CdZnTe₂ (space group I4̄2d, tetragonal) by GGA-PBEsol → formation energy per atom -0.38 eV/atom
In₄SnS₈ (space group R3m, rhombohedral) by PBE0 → calculated largest spacing between adjacent energy levels near the Fermi level 2.053 eV, calculated highest occupied to lowest unoccupied eigenvalue gap 2.053 eV [observed: In4SnS8 (cubic, Fd-3m): optical gap = 2.08 eV (powder, 298 K, diffuse reflectance Tauc plot)]
MoWS₄ (space group C2/m, monoclinic), two-dimensional (2D) nanosheet, 1L by PBE+D3(BJ) → mean nearest-neighbour (NN) spacing 2.405 Å, thickness between the outermost atoms 3.143 Å, cell length a 3.157 Å, b 5.469 Å
CdZnS₂ (space group R3m, rhombohedral), (112̄0) slab, 4.0 Å thin film by PBEsol+D3(BJ) → ionization potential 6.13 eV
B2 NiMn (space group Pm-3m), (110) surface, 12.2 Å film by GGA-PBEsol → net magnetization 2.16 Bohr magnetons per atom
Sn₂AsBr (space group Pmn2₁, orthorhombic), two-dimensional (2D) nanosheet, 2 layers thick by rev-vdW-DF2 → cleaving energy 0.30 J m-2
Pb₃S₂Se (space group Immm, orthorhombic), (010) slab, 6.0 Å thin film by DFT-LDA → electron affinity 3.31 eV
HfSn₃S₄Se₂Te₂, two-dimensional (2D) nanosheet by GGA-PBE (remark: doubtful) → vacuum work function 5.17 eV
YInScAlO₆ (space group R3, rhombohedral) by GGA-PBEsol → formation energy per atom -2.99 eV/atom
hexagonal CdTe by PW91 → calculated minimum direct band gap 0.690 eV [observed: CdTe (P63mc): band gap = 1.47 eV (film, UV-Vis absorption)]
Sc₄GeTe₇ (space group P3̄m1, trigonal) by HSE → calculated largest spacing between adjacent energy levels near the Fermi level 1.056 eV, calculated highest occupied to lowest unoccupied eigenvalue gap 1.056 eV
InSe (space group R3m) by PBE0@PBE → calculated band gap 1.48 eV [observed: band gap = 1.26 eV (γ, single crystal, 300 K, direct)]